Calculated properties

* C3GeSi4 in P-43m, No. 215, neutral Ge monovacancy (V_Ge), 32-atom supercell: RPBE (remark: doubtful) mean density of states in a window of roughly ±0.4 eV centred on EF 0.158 states/eV per atom
* Pt2Se3Te in P3m1, No. 156: r²SCAN+rVV10 mean density of states in a window of roughly ±0.4 eV centred on EF 0.288 states/eV per atom
* YSi2 in P6/mmm, Ge substituting for Si, 6.25% Ge: GGA-PBEsol mean density of states in a window of roughly ±0.4 eV centred on EF 0.510 states/eV per atom
* Nb4WCN4 in P3m1, neutral Nb vacancy (site 2 of 4), 40-atom cell: GGA-PBEsol mean density of states in a window of roughly ±0.4 eV centred on EF 0.181 states/eV per atom
* BScSe3 in I-4m2, No. 119, B-site Ge (Ge_B), biaxially strained by -1.5% in the ordered crystal's own (001) plane, 1 out of 5: DFT-LDA (remark: doubtful: the average over energy may be far from the value at the Fermi level itself, and can even change the other way) mean density of states in a window of roughly ±0.4 eV centred on EF 0.278 states/eV per atom
* γ′-CFe4: AM05 mean density of states in a window of roughly ±0.4 eV centred on EF 0.974 states/eV per atom, spin polarisation of the electronic states near the Fermi level -49.39 %, maximum local spin moment 2.804 μ_B
* Al2NbRu4Ti in R-3m, No. 166: GGA-PBE mean density of states in a window of roughly ±0.4 eV centred on EF 0.469 states/eV per atom
* stannite-type copper manganese tin sulfide: GGA-PBE mean density of states in a window of roughly ±0.4 eV centred on EF 0.175 states/eV per atom, spin polarisation of the electronic states near the Fermi level 14.50 %, maximum local spin moment 3.910 μ_B; vs experiment: ordered moment 4.28 μB (single crystal, for Mn, 2 K, single-crystal neutron diffraction)